First-principles data

| Crystal | Symmetry | Case | Method | Remark | Calculated E<sub>g</sub>^dir [eV] | measured |
|---|---|---|---|---|---|---|
| BaO<sub>5</sub>Tm<sub>2</sub>Zn | Pnma | - | HSEsol | 4f levels left out | 4.70 | - |
| Cl<sub>5</sub>Pb<sub>2</sub>Rb | P2<sub>1</sub>/c | structure relaxed with r2SCAN+rVV10 | B3LYP | - | 5.13 | band gap = 4.83 eV (monoclinic) |
| ZrSeS | P3m1 | on the r2SCAN+rVV10 structure | G₀W₀@r2SCAN, plus r2SCAN's shift by spin-orbit coupling | - | 2.14 | - |
| orthorhombic perovskite FeO<sub>3</sub>Sm | - | - | DFT (PBE) | 4f levels left out | 0.60 | optical gap = 2.06 eV |
| B3 MgS | - | - | rVV10 | - | 3.22 | - |
| thio-LISICON GeLi<sub>4</sub>S<sub>4</sub> | - | - | revPBE | - | 2.65 | band gap = 4.13 eV (orthorhombic) |
| ThOSe | P4/nmm | - | r2SCAN+rVV10 | - | 1.16 | band gap = 1.65 eV (single crystal, single-crystal optical absorption) |
| cubic pyrochlore AgO<sub>3</sub>Sb | - | - | HSE06+D3 | - | 2.28 | optical gap = 2.3 eV (at room temperature, by spectroscopic ellipsometry, on a polished pressed pellet) |
| FeLa<sub>4</sub>Sb<sub>2</sub>Se<sub>10</sub> | Pbcm | - | HSE06+D3 | D3 may have made this false | 1.73 | - |
| MnPSe<sub>3</sub> | R-3 | - | B3LYP | it relaxed far from the starting structure | 2.97 | band gap = 2.5 eV |
| pyrite-type MnTe<sub>2</sub> | - | - | r2SCANh | - | 0.90 | - |
| zircon-type O<sub>4</sub>PSc | - | - | r2SCAN+rVV10 | - | 5.49 | - |
| chalcopyrite AgAlSe<sub>2</sub> | I-42d | with r2SCAN cell and atomic positions | HSE06 hybrid DFT | - | 2.31 | band gap = 2.7 eV (powder, diffuse reflectance) |
| HfO<sub>3</sub>Pb | Pbam | - | r2SCAN, corrected for spin-orbit coupling | - | 2.93 | band gap = 3.4 eV (perovskite, optical measurement) |
| Cu<sub>2</sub>S<sub>4</sub>SiZn | Pmn2<sub>1</sub> | with r2SCAN cell and atomic positions | mBJ | - | 2.20 | smallest direct gap = 3.48 eV (wurtz-stannite, single crystal, E parallel to c, extrapolated to 0 K, piezoreflectance) |
| cadmoselite (CdSe) | - | structure relaxed with r2SCAN+rVV10 | PBE0 | - | 2.18 | band gap = 1.74 eV (α, 298 K) |
| antifluorite K<sub>2</sub>Se | - | - | PBE0 | - | 3.77 | - |
| orthorhombic Ba<sub>2</sub>O<sub>4</sub>Si | - | with r2SCAN cell and atomic positions | PBE0 | - | 7.17 | - |
| K3B6O10Br | R3m | on the r2SCAN structure | G₀W₀@HSE06 | - | 8.88 | - |
| Tl2Hg3S4 | C2/c | on the r2SCAN+rVV10 structure | G₀W₀@HSE06 | - | 2.72 | - |
| monazite LaO<sub>4</sub>P | - | with r2SCAN cell and atomic positions | DD-r2SCANH with spin-orbit coupling | - | 9.32 | band gap = 8.7 eV |
| CsPbI2Br | Pnma | - | r2SCAN0 | - | 3.25 | - |
| Ba<sub>4</sub>Cl<sub>2</sub>Ge<sub>3</sub>S<sub>9</sub> | P6<sub>3</sub> | structure relaxed with r2SCAN+rVV10 | DD-r2SCANH with spin-orbit coupling | - | 4.62 | band gap = 2.91 eV (hexagonal) |
| RbSn2Br5 | I4/mcm | - | vdW-DF-cx | - | 2.47 | optical gap = 3.2 eV (powder, optical spectroscopy) |